According to HSE06, Fe₂Sb₂O₇ in C2/m, #12 (remark: not the ground state) has a magnetic moment of 0.7 μB per atom.

At the r2SCAN level, CoPt2Ni in C2/m shows a magnetic moment of 0.8 μB per atom.

At the WC level, BaFe₂O₆ in P3̄1m, #162 (remark: not the ground state) shows a magnetic moment of 0.6 μB per atom.

According to HSE06, ordered Co₂Si₀.₅Ge₀.₅ in P4/mmm, #123 (remark: doubtful: the cells may be in different spin or electronic states, so their differences needn't come from the stated change) has a magnetic moment of 0.9 μB per atom.

At the rVV10 level, VS₂ in P6₃/mmc, #194 (on the lattice of NbS2) shows a magnetic moment of 0.3 μB per atom.

According to PBEsol, ThCr2Si2-type GdIr₂Si₂ (+2% biaxial strain in the (001) plane) has a magnetic moment of 0.0 μB per atom.

According to LDA, Ni₄N in Pm3̄m, #221 (-1.2% biaxial strain in the (001) plane) has a magnetic moment of 0.3 μB per atom.

At the PBEsol+SOC level, FeIr₂Rh in I4̄m2, #119 shows a magnetic moment of 0.7 μB per atom.

According to WC, Heusler FeCo₂Ge (+2.4% uniaxial strain along [110], other dimensions held) has a magnetic moment of 1.4 μB per atom. When unstrained FeCo2Ge (Fm-3m) is measured, the saturation moment per atom is 1.525 μB (polycrystal, magnetometry).

According to r²SCAN+SOC, MnFeInGa in Pmmm, #47 has a magnetic moment of 1.5 μB per atom.

At the r2SCAN level, IrRuPt₂O₈ in Immm, #71 (remark: doubtful: the cells may be in different spin or electronic states, so their differences needn't come from the stated change) shows a magnetic moment of 0.2 μB per atom.

At the MS0 level, Co₂PdPt₅ in I4/mmm, #139 (+2.4% uniaxial strain along [001]) shows a magnetic moment of 0.8 μB per atom.

At the r²SCAN+rVV10 level, Ba₄ZnCuO₆ in C2/m, #12 shows a magnetic moment of 0.1 μB per atom.

According to optB88-vdW, MnRh₂Al₃ in P4/mmm, #123 (+1.5% biaxial strain in the (001) plane, other dimensions held) has a magnetic moment of 0.4 μB per atom.

At the TPSS level, RhCu in Pm3̄m, #221 shows a magnetic moment of 0.5 μB per atom.

At the HISS level, MgHg2MnTe4 in P-4m2 (remark: not the ground state) shows a magnetic moment of 0.6 μB per atom.

According to r²SCAN+rVV10, D022-Mn3Ga in I4/mmm (+1% uniaxial strain along [001]) has a magnetic moment of 0.5 μB per atom. Experimentally, unstrained Mn3Ga (D0_22, I4/mmm) has a saturation moment per atom of 0.1 μB.

According to HSE06, BaMoF₆ in R3̄, #148 has a magnetic moment of 0.2 μB per atom.

At the N12 level, Mg₂MnRuAl₂ in Cmmm, #65 shows a magnetic moment of 0.4 μB per atom.

According to PBEsol, LaCoO₃ in Imma, #74 (on the lattice of LaAlO3) has a magnetic moment of 0.2 μB per atom. In the lab, LaCoO3 (phase not stated) shows a saturation moment per atom of 0.12 μB (10 K, tensile-strained epitaxial film on LSAT(110), magnetization curve).

At the PBEsol+SOC level, ErLuV2O8 in I-4 shows a magnetic moment of 0.2 μB per atom.

At the PBEsol level, Er2CuAu in Fm-3m shows a magnetic moment of 1.3 μB per atom.

According to AK13, LiFeF6 in R-3 has a magnetic moment of 0.4 μB per atom.

According to LDA, YTiInGa in F-43m (remark: not the ground state) has a magnetic moment of 0.2 μB per atom.

At the r2SCAN level, Heusler NbCo₂Al (+4.5% shear strain between [001] and [110]) shows a magnetic moment of 0.5 μB per atom. As measured, unstrained NbCo2Al (L2_1, Fm-3m) has a saturation moment per atom of 0.338 μB.

According to MS-B86bl, ZrCoPtZn in F4̄3m, #216 has a magnetic moment of 0.3 μB per atom.

At the HISS level, Co₂AlSi in Fm3̄m, #225 (+1.6% biaxial strain in the (110) plane, other dimensions held) shows a magnetic moment of 0.4 μB per atom.

At the r2SCAN level, BaVNiP₂ in I4̄m2, #119 shows a magnetic moment of 0.2 μB per atom.

At the optB88-vdW level, Ba₂SrMnReO₈ in R3m, #160 shows a magnetic moment of 0.3 μB per atom.

At the LDA level, O in P42/mnm (at 4.5 GPa) shows a magnetic moment of 0.9 μB per atom.

At the WC level, CaMnF₆ in R3̄, #148 (+0.5% biaxial strain in the (0001) plane) shows a magnetic moment of 0.4 μB per atom.

At the rMS-RPBEl level, TiCoAuGa in I4̄m2, #119 (at 4 GPa) shows a magnetic moment of 0.3 μB per atom.